DFT results

Crystal; Space group; System; Functional; Remark; Result; expt.
ordered BaHf₀.₅Zr₀.₅F₆; C222; -; DFT-PBEsol; -; atomic volume 14.7 Å3/atom; -
Sn₂Co₃Ni₆Pd; P3̄m1; -; SevenNet-l3i5 (machine-learned potential); -; ΔEf 0.02 eV atom⁻¹; -
Co₂Nb; P6₃/mmc; -1% uniaxial strain along [0001]; HISS; -; net magnetic moment μ 1.53 Bohr magnetons per atom; -
SnCd₃Si₂O₈; C2/m; -; DFT (r2SCAN); -; "onset energy of strong light absorption (abs. coeff. 10/μm) 2.316 eV; 589 nm reflectivity 17.89 %; index of refraction n for 589 nm light 2.466; optical constant k at λ = 589 nm 0.016; index of refraction n for 193 nm light 1.739; optical constant k at λ = 193 nm 0.828"; -
Pd₆CoTa; P6̄m2; on the lattice of TaNbPd6; DFT-PBEsol; -; net magnetic moment μ 0.31 Bohr magnetons per atom; -
SiSe2; Ibam; -; r2SCAN+D3(BJ); doubtful: it relaxed to a cell whose proportions differ from the given one's by over 8%; average electron effective mass 0.67 m_0; -
YbPt3B2; P6/mmm; -; DFT-PBEsol; -; B0 220 GPa; -
ordered Ga₀.₆₂₅Al₀.₃₇₅P; Amm2; -; DFT (r2SCAN); -; "mass density 3.455 g cm⁻³; nearest-neighbor distance averaged over all atoms 2.363 angstrom; unit cell dimension a 3.862 angstrom; cell length b 15.44 angstrom; lattice parameter c 10.92 angstrom; ⟨d⟩ from the P site to its 4 NNs 2.364 angstrom"; -
MnPt9Au2; P4/mmm; +1.5% biaxial strain in the (100) plane, other dimensions held; DFT-PBEsol; -; net magnetic moment μ 0.38 Bohr magnetons per atom; -
AlNa₃F₆; I4/mmm; at 15 GPa; TPSS; -; atomic volume 11.8 Å3/atom; AlNa3F6 (P21/c) at ambient pressure: volume = 11.79 Å³/atom (295 K, diffraction)
Al₃NiMn₂; P4/mmm; -; DFT-PBEsol; -; ΔEf -0.39 eV atom⁻¹; -
CaO2; I4/mmm; at 4 GPa; hybrid DFT (HSE06); -; volume change -5.202 %; -
ordered W₀.₅Mo₀.₅CrC; Pm; -; DFT (LDA); -; ΔEf -0.13 eV atom⁻¹; -
CsCl-type YMg; -; -; DFT (LDA); -; "near-Fermi-level density of states (DOS, window half-width ≈ 0.2 eV) 1.211 states/eV per atom; avg. Fermi velocity vF 2.801 10⁵ m/s; G_VRH 21.64 GPa; polycrystalline Young's modulus (Hill) 56.15 GPa; elastic stiffness c11 56.49 GPa; elastic stiffness c12 41.09 GPa"; shear modulus = 26.8 GPa (Voigt average from measured stiffnesses), C11 = 53.3 GPa, C12 = 36.4 GPa
Mn2GeSe4; I-42m; -; MACE-MPA-0 (machine-learned potential); -; frequency of the lowest Γ-point optical mode (negative values denote imaginary frequencies) 52.88 cm⁻¹; -
ZrZnF₆; R3̄; -; CHGNet 0.3.0 (machine-learned potential); doubtful: the cell is unstable against strain in DFT; "G_VRH 14.08 GPa; polycrystalline Young's modulus (Hill) 27.57 GPa; elastic stiffness c11 26.49 GPa; elastic stiffness c12 -17.71 GPa; elastic stiffness c13 11.88 GPa; elastic stiffness c33 65.21 GPa"; -